Crystal; Symmetry; Case; Method; Volume [Å³ per atom]; experimental value
SnGe3S2Se2; R3m; at 6 GPa; LDA; 19.4; -
RbCsHOCl; P1; +0.75% biaxial strain in the (001) plane; HISS; 28.3; -
magnesium tetraphosphide; P2_1/c; at 2.5 GPa; PET-MAD-S 1.6 (machine-learned potential); 19.1; MgP4 (P21/c) at ambient pressure: volume 19.46 Å³/atom (diffraction)
AlWSrBaO6; F-43m; -; r2SCAN; 12.0; -
TaNb2C2; R-3m; -; r²SCAN+D3(BJ)+SOC; 12.7; -
Zr4CN3; Amm2; -; SevenNet-l3i5 (machine-learned potential); 13.0; -
Zn2PdY3; P4/mmm; -; PET-OMat-S (machine-learned potential); 22.4; -
Ag2Pt5Pd; Immm; -0.8% uniaxial strain along [001]; PBEsol; 15.2; -
Al2In2AsSb3; R3m; -; r2SCAN; 30.5; -
Re3TaTi2; P3m1; -; MACE-MPA-0 (machine-learned potential); 15.6; -
zirconium silicon sulfide; P4/nmm; -; r2SCAN; 17.1; volume 16.95 Å³/atom (diffraction)
PdPt5; P2/m; -; r2SCAN; 15.2; -
Pd5Ta; Cmmm; +2.4% biaxial strain in the (010) plane; r²SCAN+D3(BJ)+SOC; 15.2; -
IrRu2V3; C2/m; -; PBEsol; 13.3; -
Li3Fr2IBr4; Cm; -; r²SCAN+D3(BJ)-ATM; 33.1; -
In2AuSbTe2; I-4m2; -; PBEsol; 33.3; -